First-principles data

[DFT-r2SCAN] Cs₂SnClBr₅ (I4mm) (remark: doubtful): orientationally averaged effective hole mass (harmonic average) = 1.258 m₀
[DFT-r2SCAN] gadolinium orthovanadate (P4/nbm), -3% [110] uniaxial strain (remark: without LO-TO splitting): maximum zone-center phonon frequency (no LO-TO splitting) = 821 1/cm; vs expt.: unstrained GdVO4 (I41/a): highest zone-centre phonon 830 cm⁻¹ (Raman)
[DFT-r2SCAN] NaHBrI (Pm): mean Na-site bond distance (CN = 6) = 3.214 Å
[DFT-PBEsol] Li₂MgHgF₆ (R3): atomic volume = 11.2 Å^3/atom
[revTPSS] AgGePSe (R3m): density of electronic states g(E) within roughly 0.2 eV on either side of the Fermi level = 0.171 states/eV per atom, mean carrier speed at the Fermi energy = 3.481 10⁵ m/s
[LAK] LiAgB₂S₄ (I4̄): formation energy per atom = -0.67 eV atom⁻¹
[DFT-r2SCAN] Zr3Co4Ge4 (Immm), -0.8% biaxial strain in the (001) plane: lowest zone-centre optic mode frequency (negative when imaginary) = 101.4 1/cm
[DFT-PBEsol] GaAl₂As₃ (P3m1), +1.6% biaxial strain parallel to (112̄0): lattice parameter along the a axis = 4.061 Å, lattice constant c = 10.00 Å, crystallographic density Dx = 4.102 g/cm^3, mean nearest-neighbour (NN) spacing = 2.472 Å, distance from gallium to the closest atom in its first coordination shell = 2.475 Å, longest Ga bond length in the first coordination shell = 2.494 Å
[DFT (LDA)] VGa (Cmcm), +0.75% biaxial strain parallel to (001): atomic volume = 13.5 Å^3/atom
[PET-OMat-S+D3(BJ) (machine-learned potential)] Rb₂Na₂MgZn₃As₄ (Fmm2): atomic volume = 24.3 Å^3/atom
[DFT-r2SCAN] ordered Cs₁.₅K₀.₅Se (P4̄m2): orientationally averaged effective hole mass (harmonic average) = 2.108 m₀
[r²SCAN+D3(BJ)] CaPS₂Br (C2/m): mean P-site bond distance (CN = 5) = 2.548 Å
[PET-OMat-S (machine-learned potential)] Al₃B₂P₅ (Imm2): formation energy per atom = -0.36 eV atom⁻¹
[DFT-r2SCAN] ordered ZrW₀.₅Mo₁.₅ (R3̄m): atomic volume = 18.3 Å^3/atom
[r²SCAN+SOC] Ba₃SrCu₄Sb₄ (C2/m) (remark: doubtful: it includes the strain energy of another functional's geometry): energy of mixing ΔE_mix (reference states: BaCuSb and SrCuSb, both in space group P63/mmc) = 4.812 meV atom⁻¹
[DFT-r2SCAN] MnRh2Al (Fm-3m): atomic volume = 13.6 Å^3/atom